First-principles data

Within PET-OMat-S (machine-learned potential), hexagonal HfTe in No. 186 is found to have a volume of 27.7 A^3/atom.
Within PET-OMat-S (machine-learned potential), orthorhombic Zn2AlNO2 in No. 36 is found to have a volume of 11.7 A^3/atom.
Within PBEsol, MoPt2-type VPt2 ((010) biaxial strain, ε = -1.5%) is found to have a volume of 14.0 A^3/atom. Experiment gives unstrained VPt2 (Immm) a volume of 14.39 Å³/atom (diffraction).
tetragonal ordered Cd2Se0.5S0.5Po in No. 82 was studied in rSCAN, where its volume equals 32.3 A^3/atom.